crystal, symmetry, functional, remark, Eg (r2SCANh) [eV], r²SCANh direct–fundamental gap difference [eV], lab value
orthorhombic NdCrO₃, -, r2SCANh, 4f levels left out, 3.87, 0.05, "optical gap 3.1 eV (at room temperature, from a Tauc plot of absorption, on a polycrystal)"
Sr2Mn2ZnAs2O2, I4/mmm, r2SCANh, -, 1.51, 0.02, -
BaSrCrRuO₆, P3m1, r2SCANh, -, 1.57, 0.03, -
Sr2CrOsO6, R-3, r2SCANh, -, 2.01, 0.52, -
MnSi2B2O8, Pnma, r2SCANh, -, 5.87, 0.00, -
Sr₂CrRuO₆, R3̄, r2SCANh, -, 1.65, 0.17, -
LiMn₂O₄, Imma, r2SCANh, -, 1.60, 0.08, LiMn2O4 (Fd-3m): band gap 1.2 eV